{"compound": "PdSn", "space_group": "Pnma", "lab value": "volume 18.74 Å³/atom (diffraction)", "method": "hybrid DFT (HSE06)", "average volume per atom [Å³ per atom]": 19}
{"compound": "monoclinic YSc2Cu3O6", "space_group": "C2/m", "method": "hybrid DFT (HSE06)", "mean Sc–neighbor distance (6 nearest neighbors) [Å]": 2.130, "mean Y–neighbor distance (6 nearest neighbors) [Å]": 2.259}
{"compound": "trigonal In2Al4P3As3", "space_group": "P3m1", "method": "DFT (r2SCAN)", "average volume per atom [Å³ per atom]": 23}
{"compound": "trigonal CaMg2As2O8", "space_group": "P-3", "method": "DFT (r2SCAN)", "lowest q = 0 optical phonon frequency ν_opt (minus sign if imaginary) [cm⁻¹]": 75.46, "average electronic part of the relative permittivity": 2.586, "n_avg (long-wavelength limit, mean over directions)": 1.608, "ne − no": -0.003}
{"compound": "hexagonal HfTe2 (hafnium ditelluride)", "space_group": "P63mc", "system": "+1% biaxial strain parallel to (0001)", "method": "rev-vdW-DF2", "average volume per atom [Å³ per atom]": 31}
{"compound": "hexagonal Al5C3N", "space_group": "P63mc", "system": "+2% biaxial strain parallel to (0001)", "method": "DFT (PBEsol)", "E(ε) − E(0) [meV/atom]": 11.60, "average in-plane stress (tensile positive) [GPa]": 7.886}
{"compound": "orthorhombic ZnBiP", "space_group": "I212121", "method": "MACE-MPA-0 (machine-learned potential)", "B0 [GPa]": 39}
{"compound": "orthorhombic ordered InAs0.4Sb0.6", "space_group": "Imm2", "method": "DFT (LDA)", "remark": "doubtful: it includes the strain energy of another functional's geometry", "E_f [eV/atom]": -0.1}
{"compound": "tetragonal BiAlO3", "space_group": "P4mm", "system": "under 10 GPa", "method": "CAM-B3LYP", "calculated smallest direct gap [eV]": 6.616}
{"compound": "trigonal Ga6N4PAs", "space_group": "P3m1", "method": "PET-OMAD-S (machine-learned potential)", "B0 [GPa]": 121}
{"compound": "tetragonal ordered HfSi0.5Ge0.5O4", "space_group": "I-4m2", "method": "MS1", "average volume per atom [Å³ per atom]": 11}
{"compound": "orthorhombic ordered Ga0.5Al0.5N", "space_group": "Pmn21", "system": "-1.5% biaxial strain parallel to (001)", "method": "hybrid DFT (HSE06)", "calculated E_gap [eV]": 4.4}
{"compound": "trigonal NaFeO6Cl", "space_group": "P312", "method": "DFT (PBEsol)", "E_f [eV/atom]": -0.6}
{"compound": "Ir4P4Te3S", "space_group": "R3", "system": "+3% biaxial strain in the (0001) plane", "method": "HISS", "average volume per atom [Å³ per atom]": 18}
{"compound": "orthorhombic SiTe2 (silicon ditelluride)", "space_group": "Ibam", "method": "PET-OMat-S+D3(BJ) (machine-learned potential)", "highest Gamma-point phonon wavenumber of the calculated cell [cm⁻¹]": 393.8}
{"compound": "tetragonal Sc4NiCu3", "space_group": "P4/mmm", "method": "DFT (PBEsol)", "B0 [GPa]": 103}
{"compound": "orthorhombic Fr2Li2ZnCuPo4", "space_group": "C222", "method": "hybrid DFT (HSE06)", "E_f [eV/atom]": -0.7}
{"compound": "tetragonal Cs2ThBr5I", "space_group": "I4mm", "system": "+0.8% [100] uniaxial strain", "method": "DFT (PBEsol)", "calculated E_gap [eV]": 3.6}
{"compound": "orthorhombic BaCoO2", "space_group": "Cmcm", "lab value": "BaCoO2 (P3121): volume 16.62 Å³/atom (diffraction)", "method": "MACE-MPA-0 (machine-learned potential)", "remark": "doubtful: it relaxed to a cell whose proportions differ from the given one's by over 8%", "average volume per atom [Å³ per atom]": 17}
{"compound": "trigonal HfSn2S2Se4", "space_group": "P3m1", "method": "hybrid DFT (HSE06)", "remark": "doubtful: it includes the strain energy of another functional's geometry", "E_f [eV/atom]": -0.8}
{"compound": "AlBiSe", "space_group": "P21/m", "method": "HSE06+D3(BJ)", "remark": "without LO-TO splitting", "highest Γ-point phonon frequency [cm⁻¹]": 406}
{"compound": "tetragonal ordered In0.25Ga0.25Al0.5N", "space_group": "I-42m", "system": "(001) biaxial strain, ε∥ = +2.4%, ε⊥ = 0", "method": "evGW0@r²SCAN", "calculated smallest direct gap [eV]": 3.040}
{"compound": "tetragonal ZrSn3O8", "space_group": "I-42m", "method": "DFT (r2SCAN)", "average volume per atom [Å³ per atom]": 11}
{"compound": "tetragonal Ti2Ni", "space_group": "I4/mmm", "system": "+2.4% biaxial strain parallel to (001)", "method": "hybrid DFT (HSE06)", "remark": "without LO-TO splitting", "highest Γ-point phonon frequency [cm⁻¹]": 336}
{"compound": "Sc2In2AlN5", "space_group": "R-3m", "method": "PET-OMAD-S (machine-learned potential)", "remark": "without LO-TO splitting", "highest Γ-point phonon frequency [cm⁻¹]": 648}
{"compound": "orthorhombic Mn5As", "space_group": "Cmmm", "method": "DFT (r2SCAN)", "remark": "doubtful: it relaxed to a cell whose proportions differ from the given one's by over 8%", "lowest q = 0 optical phonon frequency ν_opt (minus sign if imaginary) [cm⁻¹]": 99.27}
{"compound": "orthorhombic FeNbO4 (iron(III) niobate)", "space_group": "F222", "lab value": "FeNbO4 (phase not stated): optical gap 2.05 eV (indirect, photoelectrolysis quantum efficiency)", "method": "PBEsol+DMFT", "calculated E_gap [eV]": 0.5}
{"compound": "monoclinic Cs2CaCd2S4", "space_group": "C2/m", "system": "+2.4% [100] uniaxial strain", "method": "AM05", "average volume per atom [Å³ per atom]": 29}
{"compound": "Sr2GeAl7", "space_group": "P-4m2", "method": "DFT (r2SCAN)", "calculated E_gap [eV]": 0.0}
{"compound": "Sr2AgHg", "space_group": "Amm2", "method": "rev-vdW-DF2", "average volume per atom [Å³ per atom]": 33}
{"compound": "HfZr3Pd8", "space_group": "Immm", "method": "PET-MAD-S 1.6 (machine-learned potential)", "G_Hill [GPa]": 28.38, "Hill Young's modulus EH [GPa]": 79.98, "highest Gamma-point phonon wavenumber of the calculated cell [cm⁻¹]": 199.9, "mixing energy relative to HfPd2 and ZrPd2 in the I4/mmm structure [meV/atom]": 1.182, "Hill-averaged Poisson ratio": 0.409, "longitudinal sound speed in the polycrystalline material [km/s]": 4.174}
{"compound": "tetragonal ordered Ga0.2Al0.8As0.8P0.2", "space_group": "I-4m2", "method": "M08-SO", "calculated E_gap [eV]": 3.7}